CuNbO3 in R-3c was studied in AM05, where its calculated direct gap E_g,dir equals 0.443 eV. When CuNbO3 (C2/m) is measured, the smallest direct gap is 2.09 eV (powder, diffuse reflectance). trigonal BaCd2Sb2 in P-3m1, #164 was studied in PBE, where its cell length a equals 4.856 Å, its c equals 8.140 Å, its density equals 6.051 g/cm^3, its average nearest-neighbor distance equals 3.047 Å and its minimum nearest-neighbour distance equals 2.926 Å. In the lab, it shows a = 4.77, c = 8.08 Å (single crystal, single-crystal X-ray diffraction).